DFT results

At the GGA-PBEsol level, FePtPdNi (Pmmm) shows a mean density of states in a window of roughly ±0.2 eV centred on E$_{F}$ of 0.821 states/eV per atom, a Fermi-surface average of v$_{F}$ of 3.129 10⁵ m/s, a spin polarisation in the vicinity of the Fermi level of -54.73 % and a max. atomic spin moment m$_{s}$ of 3.256 μB.
Measurements on unstrained AlH3 (R-3c) find a density of 1.42 g/cm³. Measurements on unstrained AlH3 (hexagonal, R-3c) find c = 11.81 Å. At the GGA-PBE level, aluminum hydride (R$\bar{3}$c) (under uniaxial strain of +2% in the [0001] direction) shows a cell length c of 12.07 Å, a density of 1.443 g/cm^3, an average nearest-neighbor distance of 1.728 Å, a d$_{min}$(Al–first shell) of 1.728 Å, a longest Al bond length in the first coordination shell of 1.728 Å and an average strain perpendicular to the loading direction of -0.511 %.
Measurements on CoAl (Pm-3m) find a bulk modulus of 162 GPa. At the GGA-PBE level, beta-cobalt aluminide shows a bulk modulus K of 179 GPa.
According to r²SCAN, KBiPb$_{2}$O$_{6}$ (I$\bar{4}$2m) has a formation energy from the elements of -1.11 eV/atom.
According to r2SCANh, sodium bifluoride (R$\bar{3}$m) has a calculated smallest direct gap of 8.798 eV.
According to GGA-PBEsol, Sr$_{2}$TiNbO$_{6}$ (P4/mmm) (under uniaxial strain of +1.6% in the [001] direction) has a mean density of states in a window of roughly ±0.2 eV centred on E$_{F}$ of 0.192 states/eV per atom, a strain-induced change in total energy of 3.065 meV/atom and a tension-positive uniaxial stress of 4.809 GPa.
At the GGA-PBEsol level, ordered MgSnS$_{0.5}$Te$_{1.5}$ (Pmmm) shows a calculated VBM–CBM gap of 0.00 eV.
According to AM05, HfSi$_{5}$N$_{8}$ (Pm) (remark: doubtful: it includes the strain energy of another functional's geometry) has a formation energy from the elements of -1.22 eV/atom.
At the SevenNet-l3i5 (machine-learned potential) level, Zr$_{6}$FeTe$_{2}$ (P$\bar{6}$2m) shows a V/N of 21.4 Å³/atom.
As measured, Ti (Im-3m) has a volume of 17.68 Å³/atom (298 K, diffraction). At the revPBE level, Ti (Im-3m) shows a V/N of 17.7 Å³/atom.
At the PBE+D3(BJ) level, ZrTe2 (P-3m1) shows a V/N of 28.1 Å³/atom.
At the optB88-vdW level, ordered Ta$_{0.5}$Nb$_{0.5}$S$_{2}$ (P$\bar{3}$m1) (under uniaxial strain of +1.2% in the [1$\bar{1}$00] direction) shows a mean density of states in a window of roughly ±0.4 eV centred on E$_{F}$ of 0.485 states/eV per atom.
According to GGA-PBE, TiWCN (P3m1) (under uniaxial strain of -3% in the [0001] direction) has a magnetization M of 0.16 μB/atom.
According to rev-vdW-DF2, ordered Bi$_{2}$Se$_{0.5}$Te$_{2.5}$ (Cm) (under an applied pressure of 4 GPa) has a mean density of states in a window of roughly ±0.2 eV centred on E$_{F}$ of 0.110 states/eV per atom.
At the PET-OMAD-S (machine-learned potential) level, Ba$_{4}$PbSn$_{5}$O$_{15}$ (P4/mmm) ((001) in-plane biaxial strain of +1%) shows a strain-induced change in total energy of 2.598 meV/atom and a ⟨σ$_{∥}$⟩ (tension positive) of 2.921 GPa.
According to GGA-PBEsol, MnFePtNi$_{9}$ (P3m1) ((0001) in-plane biaxial strain of -0.8%) has a mean density of states in a window of roughly ±0.4 eV centred on E$_{F}$ of 1.119 states/eV per atom, a spin polarisation in the vicinity of the Fermi level of -35.71 %, a max. atomic spin moment m$_{s}$ of 3.268 μB, a strain-induced change in total energy of 2.133 meV/atom and a ⟨σ$_{∥}$⟩ (tension positive) of -3.910 GPa.
At the BLYP level, ordered HfSn$_{0.5}$Si$_{0.25}$Ge$_{0.25}$O$_{4}$ (Pmmm) (under uniaxial strain of +1% in the [010] direction) shows a hole effective mass (harmonic mean over directions) of 1.801 mₑ.
According to MACE-MPA-0+D3(BJ) (machine-learned potential), ScInYN$_{3}$ (P$\bar{3}$m1) has a V/N of 12.8 Å³/atom.
According to GGA-PBE, beta-Ag2Te (P21/c) (+0.8% biaxial strain in the (010) plane) (remark: doubtful) has a mean density of states in a window of roughly ±0.4 eV centred on E$_{F}$ of 0.081 states/eV per atom.
At the r²SCAN level, ZrTa$_{3}$Si$_{4}$ (Pmm2) shows a mean density of states in a window of roughly ±0.2 eV centred on E$_{F}$ of 0.414 states/eV per atom.
According to PET-OMat-S (machine-learned potential), AgF (Pm-3m) (+2% biaxial strain in the (001) plane, other dimensions held) has a lowest ω$_{opt}$(Γ) (< 0 if imaginary) of 89.76 cm-1.
At the rev-vdW-DF2 level, ordered Ga$_{2}$Se$_{0.5}$Te$_{2.5}$ (C2/m) (using the Sb$_{4}$SeTe$_{5}$ cell parameters) shows a calculated VBM–CBM gap of 0.00 eV.
According to GGA-PBEsol, ordered Al$_{0.625}$In$_{0.375}$P$_{0.25}$As$_{0.25}$Sb$_{0.5}$ (Cm) (ε$_{biax}$ = +1.6% in the (010) plane, all other strains zero) has a strain-induced change in total energy of 5.874 meV/atom and a ⟨σ$_{∥}$⟩ (tension positive) of 2.124 GPa.
According to GGA-PBEsol, KLaCrO$_{3}$ (C2) has a V/N of 14.4 Å³/atom.